Task: estimate the CHGNet 0.3.0 (machine-learned potential) result for vacancy-ordered double perovskite Cs2PtCl6 (Fm-3m) (+0.75% biaxial strain in the (001) plane).
Answer: energy relative to the unstrained cell 0.163 meV/atom and mean in-plane stress, positive in tension 0.104 GPa

Task: estimate the Tersoff (force field) result for ordered Ge<sub>0.6</sub>Si<sub>0.4</sub> (#160) (+1.5% (100) biaxial strain).
Answer: energy relative to the unstrained cell 5.777 meV/atom and mean in-plane stress, positive in tension 2.766 GPa

Task: estimate the PBE+U result for Rb2NiGe2O6 (C2221).
Answer: net moment 0.18 μB/atom

Q: What does GGA-PBEsol give for Sr<sub>2</sub>HfPbO<sub>6</sub> (#83)?
A: The density is 7.760 g/cm³, the mean distance to the nearest neighbour is 2.179 Å, the lattice constant a is 5.774 Å, the lattice constant c is 4.216 Å and the mean distance from the Pb site to its 6 nearest neighbours is 2.140 Å.

Q: What does optB86b-vdW give for Ir<sub>2</sub>TlGe<sub>2</sub> (#164) (using the Ir<sub>2</sub>TlSi<sub>2</sub> cell parameters)?
A: The theoretical band gap is 0.00 eV.

Task: estimate the PET-OMAD-S (machine-learned potential) result for WMoN2 (Imm2) (-1.6% biaxial strain in the (010) plane).
Answer: volume 9.7 Å³/atom

Task: estimate the GFN1-xTB (tight binding) result for ordered Sn<sub>0.2</sub>Si<sub>0.3</sub>Ge<sub>0.5</sub> (#119) (+2.4% (001) biaxial strain).
Answer: volume 25.3 Å³/atom

Task: estimate the GGA-PBEsol result for ScNbH<sub>2</sub> (#47) (+1.2% (100) biaxial strain).
Answer: density of states within about 0.2 eV of the Fermi level 0.464 states/eV per atom

Q: What does optB88-vdW give for GeBiSbS<sub>4</sub> (#160)?
A: The density of states within about 0.2 eV of the Fermi level is 0.493 states/eV per atom.

Task: estimate the GGA-PBEsol result for HfZrWC (P-6m2).
Answer: volume 16.0 Å³/atom

Task: estimate the GGA-PBEsol result for InOOH-type HScO<sub>2</sub>.
Answer: lowest optical phonon at the zone centre (negative if imaginary) 156.6 cm⁻¹, mean electronic relative permittivity 4.224 and long-wavelength refractive index (mean over directions) 2.055

Q: What does HSE give for ordered Ba<sub>0.5</sub>Sr<sub>0.5</sub>HfO<sub>3</sub> (#160) (using the BaSrTi<sub>2</sub>O<sub>6</sub> cell parameters)?
A: The theoretical band gap is 5.47 eV.

Q: What does HSE give for high quartz (SiO<sub>2</sub>) (+1.5% (11-20) biaxial strain)?
A: The theoretical band gap is 7.13 eV.
In the lab, unstrained SiO2 (phase not stated) shows a band gap of 9.0 eV (300 K).

Q: What does DFT-LDA give for NiAl<sub>2</sub> (#63)?
A: The theoretical band gap is 0.00 eV.

Task: estimate the HSE06@PBE result for cubic HfO2 (Fm-3m).
Answer: theoretical band gap 5.50 eV
In experiments on HfO2 (phase not stated), the band gap is 6.0 eV (gate oxide).

Q: What does rev-vdW-DF2 give for 2H delafossite CuGaO<sub>2</sub>?
A: The theoretical smallest direct gap is 1.539 eV.
When CuGaO2 (Pna21) is measured, the optical gap is 1.47 eV (at an unstated temperature, by diffuse reflectance, on a powder).

Q: What does revPBE give for VZr<sub>2</sub>CN<sub>2</sub> (#71)?
A: The net moment is 0.17 μB/atom.

Task: estimate the PET-OMAD-S (machine-learned potential) result for ordered Mg<sub>0.5</sub>Cd<sub>0.25</sub>Zn<sub>0.25</sub>Te (#8).
Answer: energy of formation -0.60 eV/atom

Q: What does GGA-PBE give for Ga<sub>3</sub>PSb<sub>2</sub> (#119)?
A: The volume is 27.3 Å³/atom.

Task: estimate the optB86b-vdW result for Ti<sub>3</sub>NbSi<sub>8</sub> (#21).
Answer: volume 14.2 Å³/atom

Q: What does SevenNet-l3i5 (machine-learned potential) give for Zn<sub>3</sub>InGaO<sub>6</sub> (#160) (P = 5 GPa)?
A: The volume is 11.9 Å³/atom.

Q: What does GGA-PBE give for ordered In<sub>0.2</sub>Ga<sub>0.8</sub>P<sub>0.6</sub>As<sub>0.4</sub> (#160) (+2% uniaxial deformation along [0001])?
A: The energy relative to the unstrained cell is 3.593 meV/atom and the uniaxial stress, positive in tension is 2.523 GPa.

Task: estimate the GFN1-xTB (tight binding) result for ordered MoS<sub>1.25</sub>Se<sub>0.75</sub> (#6) (Pm site ordering, fraction of unlike pairs = 25%) (remark: doubtful: it relaxed to a cell whose proportions differ from the given one's by over 8%).
Answer: volume 18.8 Å³/atom

Q: What does GGA-PBEsol give for T1-phase NaNbO<sub>3</sub> (remark: doubtful)?
A: The mean electron mass is 0.45 m_e.